Calculated properties

DFT (r2SCAN) predicts that Pt3PdGeSi3 (Pm) has an electronic density of states near the Fermi level (within about 0.2 eV) of 0.240 states/eV per atom.

hybrid DFT (HSE06) gives MnZnS2 (Cm) a maximum site-projected spin moment of 4.204 μ_B.

LAK predicts that TiW2 (Fmmm) has an electronic density of states near the Fermi level (within about 0.2 eV) of 0.870 states/eV per atom and a Fermi velocity averaged over the Fermi surface of 4.725 10⁵ m/s.

PBE0@PBE gives vacancy-ordered double perovskite rubidium hexabromostannate (Fm-3m) (under biaxial strain of +3% in the (110) plane, other dimensions fixed) a calculated band gap Eg of 3.10 eV.

GLLB-SC predicts that BeCd2HgTe4 (Pmm2) has a hole eff. mass (directional harmonic avg.) of 0.217 m_0.

PBE+U gives Cr3BTeO9 (P63) a formation energy from the elements of -2.17 eV per atom.

DFT (PBEsol) gives ScBi2GaO6 (R-3) (under biaxial strain of -1% in the (0001) plane) a V/N of 12.4 Å3/atom.

DFT (PBE) gives smithsonite (ZnCO3) (R-3c) a CBM effective mass of 0.64 m_0.

DFT (PBE) gives InSbTe3 (Immm) (at p = 2 GPa) a V/N of 30.6 Å3/atom.

rev-vdW-DF2 gives NbS2 (P-3m1) an electronic density of states near the Fermi level (within about 0.2 eV) of 0.574 states/eV per atom, a Fermi velocity averaged over the Fermi surface of 4.590 10⁵ m/s, an arithmetic mean of the Voigt and Reuss shear moduli of 35.37 GPa, a VRH Young's modulus of 85.53 GPa, a single-crystal elastic constant C11 of 165.2 GPa and a single-crystal elastic constant C12 of 33.84 GPa.

PBEsol0 predicts that zinc oxide (ε_[0001] = +3%, uniaxial) has a calculated direct band gap of 3.018 eV. Measurements on unstrained ZnO (P63mc) find a band gap of 3.2 eV (bulk).

rev-vdW-DF2 predicts that germanium difluoride (P212121) (ε_[001] = +4.5%, uniaxial) has a lattice parameter a of 4.536 Å, a lattice constant b of 5.142 Å, a cell parameter along the c axis of 8.314 Å, a calculated density of 3.789 g/cm^3, a nearest-neighbor distance averaged over all atoms of 1.902 Å and a shortest F nearest-neighbour distance of 1.893 Å. In experiments on GeF2 (P212121), a = 4.682, b = 5.158, c = 8.312 Å (diffraction, on the paper's own axes). In experiments on unstrained GeF2 (orthorhombic, P212121), the density is 3.64 g/cm³ (298 K).